DFT results

scandium molybdenum gallium carbide Sc$_4$Mo$_2$Ga$_3$C$_3$ (#15) / r2SCAN / stiffness coefficient c$_{46}$ -2.7 GPa
Zr3Ni2Ge4 (C2/m) / r2SCAN / number of electrons in occupied 4d states per Zr atom 3.2 / occupied Zr 4d band centre relative to E$_F$ -2.65 eV / number of electrons in occupied 3d states per Ni atom 8.9 / occupied Ni 3d band centre relative to E$_F$ -2.41 eV / number of electrons in occupied 4s states per Ge atom 1.3 / occupied Ge 4s band centre relative to E$_F$ -9.68 eV
iron cobalt phosphide Fe$_3$CoP$_4$ (#6) / r2SCAN / main component V$_{zz}$ of the EFG tensor at Co 0.89 ×10²¹ V/m² / EFG asymmetry parameter η at the Co site 0.68 / abs(C$_Q$) for Co 9.04 MHz / highest nuclear quadrupole resonance frequency of cobalt 1.84 MHz
europium zinc phosphide Eu$_2$Zn$_2$P$_3$ (#12) / r2SCAN / nearest-neighbour P–P distance 2.29 Å / shortest Zn–P bond length 2.41 Å / shortest Eu–P bond length 2.93 Å
intermetallic HfAu$_4$ (#87) / r2SCAN / 450 nm reflectance 51 % / 550 nm reflectance 56 % / 633 nm reflectance 61 % / 650 nm reflectance 62 %
cobalt manganese aluminum oxide CoMnAlO$_4$ (#91) / r2SCAN+U shifted to the HSE06 gap / calculated energy difference ΔE (absorption onset minus band gap) 0.13 eV / direct-transition absorption onset at α = 10 × 10⁴ cm⁻¹ 3.86 eV / α at 589 nm (direct transitions only) 0.00 per μm / η$_{max}$ of an ideal 0.5 μm thick solar cell (direct transitions only) 6.3 %
C$_{12}$H$_9$Cl$_4$NO (#2) / r2SCAN+rVV10 / electron DOS mass m$_{de}$ 12 m_0 / CB effective density of states at 300 K 1.1e+21 cm⁻³ / E$_{CB2}$ − E$_{CB1}$ 0.19 eV / effective mass of holes 37 m_0 / valence band DOS mass 13 m_0 / N$_V$ (300 K) 1.2e+21 cm⁻³
intermetallic Sc$_4$Cu$_3$Au (#47) / r2SCAN / ρλ product along the least favorable axis 12.7 ×10⁻¹⁶ Ω m²
intermetallic La$_2$RhGa$_5$ (#63) / r2SCAN / spectral width of the indefinite-permittivity range 0.00 eV / average interband ε₂ between 800 and 2500 nm 49
sodium barium manganese oxide NaBa$_4$Mn$_2$O$_9$ (#150) / r2SCAN+U / formation energy -2.50 eV atom⁻¹
Tl$_6$TeO$_{12}$ (#148) / r2SCAN / mean Tl Bader volume 15.8 Å³ / mean Te Bader volume 8.8 Å³ / mean O Bader volume 13.0 Å³
actinium iron rhodium oxide Ac$_2$FeRhO$_6$ (#14) / r2SCAN+U / formation energy -2.66 eV atom⁻¹
iron cobalt aluminum silicide FeCoAlSi (#216) / r2SCAN / number of electrons in occupied 3p states per Si atom 2.9 / occupied Si 3p band centre relative to E$_F$ -5.48 eV
C$_{12}$H$_{17}$ClO$_3$ (#2) / r2SCAN+rVV10 / CBM effective mass 18.00 m_0
francium radium niobium oxide Fr$_2$RaNb$_2$O$_7$ (#12) / r2SCAN / stiffness coefficient c$_{11}$ 122 GPa / stiffness coefficient c$_{12}$ -5.4 GPa / stiffness coefficient c$_{13}$ 22.7 GPa / stiffness coefficient c$_{22}$ 147 GPa / stiffness coefficient c$_{23}$ 23.4 GPa / stiffness coefficient c$_{33}$ 40.1 GPa
yttrium iron cobalt boride YFe$_2$Co$_2$B (#35) / r2SCAN / main component V$_{zz}$ of the EFG tensor at B -0.26 ×10²¹ V/m² / EFG asymmetry parameter η at the B site 0.08 / abs(C$_Q$) for B 0.257 MHz / highest nuclear quadrupole resonance frequency of boron 0.129 MHz
C28H16Cu2FeN12 (P-1) / r2SCAN+rVV10 / m$_h$* at 9° from [1−10] 6.2 m_0 / m$_h$* at 17° from [110] 7.8 m_0
MnSnGeO6 (P42nm) / r2SCAN+U / shortest Ge–O bond length 1.89 Å / shortest Mn–O bond length 1.91 Å / shortest Sn–O bond length 2.04 Å
Sc6SnAs2Se3 (C2/m) / r2SCAN / lightness (L*) 66 / CIELAB red-green coordinate a* 1 / b* (CIELAB color) 2 / chroma C* 2
intermetallic Hf$_5$CoRu$_4$ (#123) / r2SCAN / Co atomic magnetic moment μ(Co) 1.53 Bohr magnetons
silver fluoride AgF$_3$ (#204) / r2SCAN / hydrostatic pressure coefficient of the energy gap 207 meV/GPa / calculated dE_g/d ln V -3.73 eV / calculated rate of change of the minimum vertical gap with the natural logarithm of volume -1.74 eV / d ln μ/d ln V of the magnetic moment μ -3.12 / hydrostatic bulk modulus 18.0 GPa
intermetallic ScHf$_2$Zr$_4$ (#166) / r2SCAN / calculated E$_g$ 0.00 eV
Sc$_6$As$_2$P$_3$S (#12) / r2SCAN / stiffness coefficient c$_{11}$ 217 GPa / stiffness coefficient c$_{12}$ 39.6 GPa / stiffness coefficient c$_{13}$ 43.0 GPa / stiffness coefficient c$_{22}$ 188 GPa / stiffness coefficient c$_{23}$ 71.1 GPa / stiffness coefficient c$_{33}$ 183 GPa
C$_{14}$H$_8$N$_2$O$_4$ (#7) / r2SCAN+rVV10 / effective mass of electrons along the crystallographic b axis 4.4 m_0
intermetallic PdSn$_2$ (#225) / r2SCAN (remark: metallic, and in good metals electrons carry most of the heat) / electronic heat conductivity λ$_e$ at 300 K by the Wiedemann–Franz–Lorenz law 61 W m⁻¹ K⁻¹ / Pugh's ratio B/G 3.70 / speed of longitudinal sound waves 3.83 km/s / transverse speed of sound 1.71 km/s / mean sound speed 1.93 km/s / Debye characteristic temperature 203 K / minimum lattice thermal conductivity 0.50 W m⁻¹ K⁻¹ [observed: PdSn2 (tetragonal, I41/acd): Debye temperature = 172.2 K (calorimetric, low-temperature heat capacity)]
intermetallic La$_3$Cu$_2$Ga (#65) / r2SCAN / cell volume per atom 25.1 A^3/atom
BiHgOS (#5) / r2SCAN shifted to the HSE06 gap / 589 nm refractive index along an indicatrix axis inclined at 44° to a 2.95 / index of refraction for b-polarized light (589 nm) 3.11 / refractive index (589 nm, 34° from c) 3.59
lithium copper tantalum selenide LiCu$_2$TaSe$_4$ (#111) / r2SCAN+rVV10 / cell volume per atom 24.1 A^3/atom
yttrium vanadium tungsten oxide YVW$_2$O$_8$ (#13) / r2SCAN+U / electron DOS mass m$_{de}$ 3.6 m_0 / CB effective density of states at 300 K 1.7e+20 cm⁻³ / spacing of the two lowest conduction bands in the spin channel of the CBM 0.00 eV / separation between the spin-up and spin-down conduction band minima 1.13 eV / effective mass of holes 4.3 m_0 / valence band DOS mass 2.9 m_0
intermetallic Sr$_3$PtZn$_2$ (#62) / r2SCAN / formation energy -0.48 eV atom⁻¹
intermetallic Ba$_2$ZnSn$_3$ (#25) / r2SCAN / density ρ 5.74 g/cm3
intermetallic Y$_3$Ag$_2$In (#123) / r2SCAN (remark: metallic, and in good metals electrons carry most of the heat) / electronic heat conductivity λ$_e$ at 300 K by the Wiedemann–Franz–Lorenz law 19 W m⁻¹ K⁻¹ / Pugh's ratio B/G 2.26 / speed of longitudinal sound waves 4.05 km/s / transverse speed of sound 2.14 km/s / mean sound speed 2.39 km/s / Debye characteristic temperature 244 K / minimum lattice thermal conductivity 0.55 W m⁻¹ K⁻¹